Q: What does HSE06 give for RbLiPtF6 (P-31c) (remark: doubtful)?
A: The hole effective mass (harmonic mean over directions) is 7.077 m₀.

In experiments on C2N2S2Se (Pnma), a = 9.89, b = 13.036, c = 4.423 Å (diffraction structure refinement, on the paper's own axes).
Task: estimate the r2SCAN+D3(BJ) result for C2N2S2Se (No. 62).
Answer: lattice constant a 9.652 Å, unit-cell parameter b 12.91 Å, c lattice constant 4.314 Å, calculated density 2.410 g/cm^3, mean nearest-neighbour distance 1.462 Å and shortest N nearest-neighbour distance 1.163 Å

Task: estimate the LDA result for LaAuCdAs2 (P3m1).
Answer: density of states within about 0.2 eV of the Fermi energy 0.027 states/eV per atom

Task: estimate the GGA-PBEsol result for Y2W (No. 139) (at a pressure of 2 GPa).
Answer: mean atomic volume 24.4 Å³ per atom

Task: estimate the HSE06 result for Mg2Cd3S3Se2 (No. 160).
Answer: calculated minimum direct energy gap 1.954 eV

Q: What does SevenNet-l3i5+D3(BJ) (machine-learned potential) give for C12Cl8N4S2 (No. 12) (remark: doubtful: it relaxed to a cell whose proportions differ from the given one's by over 8%)?
A: The lowest zone-center optical phonon frequency (negative if imaginary) is -29.89 cm^-1.

Q: What does AM05 give for TaZrW2C4 (P2/m) (remark: doubtful: it includes the strain energy of another functional's geometry)?
A: The heat of formation is -0.34 eV atom⁻¹.

Task: estimate the LDA result for Lu2S2Te (No. 71).
Answer: mean atomic volume 26.2 Å³ per atom